compound  space group  case  theory  remark  result  experimental value
Ti₂SnGeO₈  Immm  -  PBE0  -  calculated energy band gap 3.98 eV  -
FeCoNi  I4mm  -  SevenNet-0 (machine-learned potential)  doubtful: it relaxed to a cell whose proportions differ from the given one's by over 8%  lowest ω_opt(Γ) (< 0 if imaginary) 128.0 cm^-1  -
Sn₂C₃Si₇  Cm  -  DFT-PBE  -  density 4.067 g/cm³; mean nearest-neighbor separation 2.049 angstrom; lattice parameter a 16.20 angstrom; lattice parameter b 2.853 angstrom; lattice parameter c 11.46 angstrom; conventional unit cell angle β 133.6 deg  -
HfZr₃O₈  Amm2  neutral vacancy on the O sublattice (VO) (site 4 of 6), 24-atom cell, from the pure elements  DFT-PBE  doubtful: it includes the strain energy of another functional's geometry  ΔEf 5.69 eV  -
Ru₂Rh₃CoAl₆  Pmmm  -  DFT (r2SCAN)  -  DOS near EF (about ±0.4 eV) 0.272 states/eV per atom  -
BiSbSe₂Te  R3m  sheet, 3 layers  r2SCAN+D3(BJ)  doubtful  EA 4.71 eV  -
NiCu₅ (100)  C2/m  6.1 Å film  DFT-PBEsol  -  work function 5.01 eV  -
Y2CoAgSb2  R3m  (11-20) surface, 9.1 Å film  DFT-PBEsol  -  EA 3.48 eV  -
Si4GeC3  P-43m  -  DFT-PBEsol  -  atomic volume 12.8 Å³ per atom  -
ZrGeO₄ (001)  I4₁/a  5.3 Å film  DFT-PBEsol  -  calculated smallest valence-to-conduction band gap at the same k-point 3.738 eV  -
Sr₄Hf₃NbO₁₂  P-1  -  DFT-PBEsol  -  density 7.313 g/cm³; mean nearest-neighbor separation 2.142 angstrom; lattice parameter a 5.727 angstrom; lattice parameter b 5.740 angstrom; lattice parameter c 8.088 angstrom; mean interatomic distance between hafnium and its 6 nearest neighbouring atoms 2.069 angstrom  -
MgZn₃O₄  Pm  -  DFT (LDA)  -  hole effective mass mh* harmonically averaged over directions 0.692 m₀  -
La₂OS₂ (010)  Pnma  4.1 Å film  DFT-PBEsol  -  mean nearest-neighbor separation 2.473 angstrom; film thickness (nucleus to nucleus) 3.358 angstrom; min. internuclear distance 2.257 angstrom  -
B1 TiC (110)  -  9.2 Å film  PET-OMat-S (machine-learned potential)  -  surface energy σ 3.34 J/m2  TiC (Fm-3m): mean surface energy 1.19 J/m² (polycrystal)
ZrTiNb₂N₄  C2/m  -  PET-MAD-S 1.6 (machine-learned potential)  -  atomic volume 10.9 Å³ per atom  -
TaNbN2  Imm2  (100) surface, 7.3 Å film  DFT-PBE  -  DOS near EF (about ±0.2 eV) 0.496 states/eV per atom  -
Cd₂SiGeAs₄  I-4  -  DFT-PBEsol  -  bulk modulus B 64 GPa  -
HfZrTa₂Te₈  P2/m  -  PBE+D3(BJ)  -  E_form -0.56 eV atom⁻¹  -
NaLiC₂ (100)  Imm2  6.1 Å film  DFT-PBEsol  -  VBM depth below vacuum 5.03 eV  -
TiTaSiGe  Pmm2  -  DFT-PBEsol  -  DOS near EF (about ±0.4 eV) 0.512 states/eV per atom  -
HfTi₃O₈  I-42m  -  DFT-PBEsol  -  mean electronic dielectric constant ε∞ 7.071; polarization-averaged long-wavelength refractive index 2.659; linear birefringence (e-ray index minus o-ray index) -0.340  -
In₄Al₃GaS₃Se₅  Pm  -  DFT (LDA)  -  hole effective mass mh* harmonically averaged over directions 0.257 m₀; E_mix (ref. In₄Ga₄S₃Se₅ and In₄Al₄S₃Se₅, both Pm) -11.85 meV/atom  -
Pb₃S₂Se (110)  I4/mmm  6.1 Å film  HSE06@PBE  -  EA 2.87 eV  -
cubic antiperovskite Ca₃NBi  -  -  r2SCAN+rVV10  -  atomic volume 23.3 Å³ per atom  volume 23.36 Å³/atom (diffraction)